ScInAlN3 [Imm2], -0.5% uniaxial strain along [100] by LDA → calculated smallest direct gap 1.818 eV
PbCl2-type barium iodide, uniaxial strain ∥ [100]: +2.25% by PBE → volume 44.3 Å³ per atom [observed: unstrained BaI2 (Pnma): volume 42.18 Å³/atom (diffraction)]